TaSi<sub>2</sub> (I4/mmm) / r²SCAN+rVV10 / elastic stiffness c13 108.0 GPa / elastic stiffness c33 451.1 GPa / elastic stiffness c44 203.2 GPa / Poisson's ratio from the Hill-averaged bulk and shear moduli 0.183 / longitudinal acoustic velocity (polycrystalline average) 6.655 km/s / transverse wave speed c<sub>T</sub> in a polycrystalline solid 4.146 km/s; vs experimental value: TaSi2 (P6422): Poisson's ratio = 0.19 (295 K, resonant ultrasound spectroscopy)